Simulation summary

We ran HSE06 on nitrate of potash (R3m) and found that its calculated band gap is 5.2 eV.
When Th2O2Te (I4/mmm) is calculated with PBEsol, the volume is 20 Å³ per atom.
We ran Boltzmann transport at a constant relaxation time (r²SCAN's bands fitted to HSE06's, with spin-orbit coupling) on Li4CaBi2 (R-3m) and found that its Seebeck coefficient with 10²⁰ electrons per cm³ at 600 K from the bands alone is -209 μV/K, its conductivity mass with 10²⁰ holes per cm³ at 600 K is 0.35 mₑ, its Seebeck coefficient with 10²⁰ holes per cm³ at 600 K from the bands alone is 120 μV/K, its ratio of the best axis's peak power factor with electrons at 600 K to the worst axis's at that doping is 2.1, its ratio of the best axis's peak power factor with holes at 600 K to the worst axis's at that doping is 1.1 and its complexity factor with 10²⁰ electrons per cm³ at 600 K is 5.3.
We ran r²SCAN, of the electrons alone, at long wavelengths on Tl2I3Br (I4mm) and found that its refractive index is 2.384 and its birefringence is 0.867.
We ran linear response in PBEsol on TaRuRh2 (P4/mmm) and found that its electron-phonon coupling λ is 0.41.
We ran r²SCAN+rVV10 on GaLiGeS4 (I-4) and found that its volume is 21 Å³ per atom.
We ran HSE06 on wurtzite CuI (P63mc) and found that its calculated band gap is 2.8 eV. Measurements on CuI (F-43m) find a band gap of 2.95 eV (298 K).
We ran r²SCAN+rVV10 with independent particles and r²SCAN+rVV10's gap, where absorption reaches 1 per μm on BiTeI (P3m1) (remark: by direct transitions alone, 0.09 eV above the indirect gap) and found that its photon energy at which absorption reaches 1 per μm is 1.56 eV.
We ran r²SCAN+rVV10, averaged at 300 K on Si7AsH7 (P1) and found that its mean hole mass is 0.41 mₑ.
We ran r²SCAN+U on CdMn2O3 (cadmium manganese oxide) (Imm2) and found that its largest atomic moment is 4.01 μB, its magnetisation is 0.00 T and its lead of parallel spins over the best other order is -91 meV per magnetic atom.
We ran r2SCAN on Na2InO2F (Pmmn) and found that its calculated least direct gap is 2.73 eV.
When InTa2S4 (indium tantalum sulfide) (R-3m) (wavelength: 633, thickness: 10) is calculated with r²SCAN+rVV10, the chroma C* is 10, the share of sunlight that a flat surface absorbs is 58 %, the share of daylight that a film 10 nm thick passes is 67 % and the width of the hyperbolic range of photon energy is 0.53 eV.
When NaBP2O7 (P2/c) is calculated with HSE06, the calculated band gap is 7.8 eV.
We ran r2SCAN on fcc rhodium monohydride and found that its volume is 8 Å³ per atom.
When calcium bromide chloride (Pmn21) is calculated with r2SCAN, the density is 2.83 g/cm³, the energy above competing phases is 7 meV/atom and the cohesive energy is 4.09 eV/atom.
When SrCdSn2O6 (R3) is calculated with HSE06, the formation energy is -1.8 eV per atom.
When zinc tantalate (R3) is calculated with r2SCAN, the volume is 12 Å³ per atom. When ZnTa2O6 (Pbcn) is measured, the volume is 11.32 Å³/atom (diffraction).
We ran an optimally tuned hybrid with spin-orbit coupling on cubic lithium zinc antimonide and found that its calculated band gap is 0.8 eV.
We ran r2SCAN on NaLiMnSe2 (sodium lithium manganese selenide) (P3m1) and found that its largest atomic moment is 4.24 μB, its magnetisation is 0.00 T and its lead of parallel spins over the best other order is -68 meV per magnetic atom.
We ran HSE06 on HfPdGe (F-43m) and found that its calculated band gap is 0.8 eV.
When Hf2PtSe4S2 (P3m1) is calculated with r²SCAN+D4, the density is 7.29 g/cm³ and the energy above competing phases is 7 meV/atom.
We ran HSE06 on cubic barium metatitanate (Pm-3m) and found that its calculated least direct gap is 3.32 eV. Experimentally, it has a band gap of 3.41 eV (thermal gap from high-temperature equilibrium conductivity (above 600 C), conductivity minimum vs PO2).
We ran r²SCAN+rVV10 with independent particles and HSE06's gap, where absorption reaches 1 per μm on Rb4Hg3Sn3F18 (rubidium mercury tin fluoride) (C2/m) (remark: by direct transitions alone, 0.15 eV above the indirect gap) and found that its photon energy at which absorption reaches 1 per μm is 3.56 eV.
We ran HSE06 on PdCs2I2Cl4 (I4/mmm) and found that its calculated band gap is 1.7 eV.
We ran HSE06 on Fr3BP2 (P21/c) and found that its calculated least direct gap is 1.94 eV and its calculated band gap with spin-orbit coupling is 1.90 eV.
We ran PBEsol on Ta3Hf3SiAs2 (P-62m) and found that its magnetic moment is 0.0 μB per atom.
When Li2B3N3Br2 (P321) is calculated with rev-vdW-DF2, the volume is 16 Å³ per atom.
When lead bismuth oxyiodide (Imma) is calculated with HSE06, the formation energy is -0.7 eV per atom.
When thallium antimony disulfide (Pm) is calculated with HSE06, the calculated band gap is 0.9 eV. Experiment gives TlSbS2 (P-1) a band gap of 1.56 eV (300 K, indirect, reflectivity).
We ran r²SCAN+rVV10 on rock-salt sodium bromide (Fm-3m) and found that its volume is 26 Å³ per atom. In the lab, NaBr (Fm-3m) shows a volume of 26.65 Å³/atom (305 K, diffraction).
We ran r2SCAN on copper monochloride (I41/amd) and found that its density is 3.85 g/cm³, its energy above competing phases is 69 meV/atom and its cohesive energy is 3.13 eV/atom. When CuCl (F-43m) is measured, the cohesive energy is 3.1 eV per atom (four-coordinate structure). When CuCl (nantokite, F-43m) is measured, the density is 4.14 g/cm³ (measured specific gravity).
When CaAl2Te4 (calcium aluminum telluride) (I422) is calculated with DD-r²SCANH with spin-orbit coupling, the excess of the least direct gap over the band gap by DD-r2SCANH is 0.29 eV.